[PBE] hexagonal indium aluminum oxide InAlO3 (P63/mmc), -1% (10-10) biaxial strain (remark: without LO-TO splitting): highest zone-center phonon = 759 cm-1
[LDA] SnZrNb2S8 (P3m1), -1.6% biaxial strain in the (0001) plane: density of states within about 0.4 eV of the Fermi level = 0.328 states/eV per atom
[r2SCAN] monoclinic ordered Si2.5Ge0.5P4 (Pm): formation energy = 0.01 eV/atom
[r2SCAN] monoclinic ordered RbAuI2.5Cl0.5 (Cm), -1% (100) biaxial strain: lattice constant a = 13.46 Å, lattice constant b = 7.954 Å, lattice constant c = 8.542 Å, density = 5.228 g/cm³, mean distance to the nearest neighbour = 2.769 Å, shortest distance from Cl to its first shell of neighbours = 2.337 Å
[PBEsol] SnMoSe2S2 (P3m1): density of states at the Fermi level = 0.267 states/eV per atom
[PW91] Mn2P (P-62m): magnetic moment = 1.20 μB/atom
[MACE-MPA-0 (machine-learned potential)] orthorhombic Zn3CSe (Pmmm) (remark: without LO-TO splitting): highest zone-center phonon = 589 cm-1
[PBE+D3(BJ)] monoclinic ordered HfS1.2Se0.8 (Cm), -3% (001) biaxial strain: volume = 21.6 Å³/atom
[PBE] Zr6CN3 (R3), -1.5% biaxial strain in the (0001) plane: volume = 14.5 Å³/atom
[r²SCAN+rVV10] cubic Mn-Ag-Sn compound MnAg2Sn (Fm-3m): volume = 18.1 Å³/atom
[SevenNet-l3i5 (machine-learned potential)] CsLuCl4 (R-3m): bulk modulus = 22 GPa
[r²SCAN+rVV10] hexagonal thallium iodide TlI (P63/mmc): volume = 52.7 Å³/atom [lab value: TlI (Pm-3m): volume 36.99 Å³/atom (diffraction)]
[r2SCAN] SnSSe (P3m1) (remark: doubtful: it includes the strain energy of another functional's geometry): formation energy = -0.45 eV/atom
[r²SCAN+D3(BJ)] tetragonal Al3AsSb2 (I-4m2) (remark: without LO-TO splitting): highest zone-center phonon = 361 cm-1
[r2SCAN] tetragonal CsPb2Br5: computed band gap = 3.46 eV [lab value: optical gap 3.4 eV (tetragonal layered, single crystal, UV-vis absorption)]
[PBEsol] monoclinic gold indium antimonide AuIn2Sb2 (C2/c): mean distance from the In site to its 4 nearest neighbours = 2.915 Å
[r2SCAN] orthorhombic barium aluminum silicide Ba3Al2Si2 (Immm), +1% (001) biaxial strain: volume = 32.0 Å³/atom [lab value: unstrained Ba3Al2Si2 (Immm): volume 29.86 Å³/atom (diffraction)]
[vdW-DF-cx] In3GaAs4 (Cm) (remark: doubtful: it includes the strain energy of another functional's geometry): formation energy = -0.21 eV/atom
[r2SCAN] hexagonal zinc scandium lead oxide ZnSc2PbO6 (P-6m2): volume = 12.6 Å³/atom
[PBEsol] monoclinic yttrium scandium indium nitride YSc4InN6 (Cm), shear strain of +3.6% between the [010] and [001] directions: energy relative to the unstrained cell = 6.500 meV/atom, shear stress = 4.844 GPa
[r2SCAN] rutile SnO2 (P42/mnm): lattice constant a = 4.766 Å, lattice constant c = 3.208 Å, density = 6.869 g/cm³, mean distance to the nearest neighbour = 2.062 Å, shortest distance from Sn to its first shell of neighbours = 2.062 Å, longest distance from Sn to its first shell of neighbours = 2.070 Å [lab value: a = 4.74, c = 3.19 Å (rutile), density 7 g/cm³ (cassiterite, synthetic)]
[PBEsol] orthorhombic ordered PtGe0.25Si0.75 (Cmc21), -1% (001) biaxial strain: density of states within about 0.4 eV of the Fermi level = 0.248 states/eV per atom, energy relative to the unstrained cell = 2.725 meV/atom, mean in-plane stress, positive in tension = -2.740 GPa
[vdW-DF2] tetragonal ordered CuGa0.5Al0.5S2 (I-4), (001)-plane biaxial strain: +2.25%, cell clamped out of plane: hole mass (harmonic mean over directions) = 0.500 m_e, energy relative to the unstrained cell = 8.670 meV/atom, mean in-plane stress, positive in tension = 2.771 GPa
[PBE] tetragonal copper manganese arsenide Cu7MnAs4 (P-42m), at 1 GPa: volume = 16.5 Å³/atom